First-principles data

Ti4CuAg [P4/mmm] was studied in EAM (force field), where its lowest optical phonon frequency at Γ (imaginary shown as negative) equals 82.09 cm^-1. Within PBEsol, CdSe2Te4Zn5 [No. 156] is found to have an elastic modulus C13 of 30.61 GPa, an elastic modulus C33 of 101.5 GPa, an elastic modulus C44 of 18.16 GPa, a ν_VRH of 0.313, a polycrystalline longitudinal sound velocity of 3.791 km s⁻¹ and an isotropic aggregate V_S of 1.978 km s⁻¹. AgSnZr [No. 107] (at the lattice parameters of ZrAgAl) was studied in PBEsol, where its ab-plane ρ × λ equals 10.40 10⁻¹⁶ Ω m² and its ρλ figure of merit for c-axis transport equals 23.50 10⁻¹⁶ Ω m². CoAl7 [Fm-3m] was studied in r2SCAN, where its cell volume per atom equals 14.6 Å³/atom. Ga3N8Sc5 [No. 71] (at the lattice parameters of Sc5Al3N8) was studied in PBEsol, where its theoretical VBM–CBM gap equals 0.53 eV. SeZr2 [No. 194] (+1.5% (11-20) biaxial strain, out-of-plane dimension fixed) was studied in r2SCAN, where its theoretical VBM–CBM gap equals 0.00 eV. B2F2O2PbS [No. 8] was studied in optB86b-vdW, where its theoretical VBM–CBM gap equals 3.13 eV. In2Ga2S3Te [Cm] was studied in HSE06+D3(BJ), where its formation energy per atom equals -0.64 eV atom⁻¹. Within r2SCAN, Y3Fe2In [P4/mmm] (remark: doubtful: it relaxed to a cell whose proportions differ from the given one's by over 8%) is found to have a formation energy per atom of -0.09 eV atom⁻¹. Tl2Au2Se3S [Amm2] was studied in PBEsol, where its cell volume per atom equals 25.5 Å³/atom. Ba2CaF6Sr3 [No. 12] was studied in HSE06, where its formation energy per atom equals -2.93 eV atom⁻¹. Within PBEsol, CdMg2PtSr [No. 107] is found to have an electronic density of states near the Fermi level (within about 0.2 eV) of 0.501 states/eV per atom, a G_VRH of 19.46 GPa, an E_VRH of 51.50 GPa, an elastic modulus C11 of 64.59 GPa, an elastic modulus C12 of 36.09 GPa and an elastic modulus C13 of 40.54 GPa. Within PBEsol, CaO3 [No. 41] is found to have a lowest optical phonon frequency at Γ (imaginary shown as negative) of 88.85 cm^-1, a mean electronic dielectric constant ε_∞ of 3.281 and a n_avg (long-wavelength limit, mean over directions) of 1.811. Within r²SCAN+D3(BJ)+SOC, CHfMo2N2 [No. 107] (at the lattice parameters of HfNb2CN2) is found to have an electronic density of states near the Fermi level (within about 0.2 eV) of 0.446 states/eV per atom. CdNaO4P [No. 82] (+3% (100) biaxial strain) was studied in LDA, where its strain energy E_s equals 5.622 meV atom⁻¹ and its average in-plane stress (σ_xx + σ_yy)/2 (tensile > 0) equals 2.016 GPa. Na2UO4 [I4/mmm] was studied in BLYP, where its mean electronic dielectric constant ε_∞ equals 3.787, its n_avg (long-wavelength limit, mean over directions) equals 1.946 and its linear birefringence (e-ray index minus o-ray index) equals -0.296. PbSiSnSr2 [No. 6] (+2.4% (010) biaxial strain, out-of-plane dimension fixed) was studied in PBEsol, where its lowest optical phonon frequency at Γ (imaginary shown as negative) equals 48.50 cm^-1. Within MACE-MPA-0 (machine-learned potential), GeO3Zn [No. 38] is found to have a cell volume per atom of 14.8 Å³/atom. Al2O4Zn spinel [No. 227] was studied in MS-PBEl, where its cell volume per atom equals 9.7 Å³/atom. In the lab, it shows a volume of 9.46 Å³/atom (diffraction). Within r2SCAN, Ga2Se4Zn [No. 111] (remark: without LO-TO splitting) is found to have an ω_max(Γ) of 271 cm^-1. In experiments on Ga2Se4Zn (alloy, I-42m), the highest zone-centre phonon is 260.4 cm⁻¹ (room-temperature Raman). Bi3In4N [No. 215] was studied in r2SCAN (remark: doubtful: the cell and its end members may not have kept one structure), where its mixing enthalpy with respect to F-43m InN and F-43m InBi equals 223.1 meV atom⁻¹. Within SOGGA, Y3Au2 [Cmmm] is found to have a cell volume per atom of 25.4 Å³/atom. In the lab, Y3Au2 (P4/mbm) shows a volume of 25.38 Å³/atom (293 K, diffraction). HgLi4N2 [No. 166] was studied in vdW-DF2, where its formation energy per atom equals -0.38 eV atom⁻¹. Within vdW-DF3-opt1, SrS2O6 [R3] is found to have a cell volume per atom of 18.2 Å³/atom.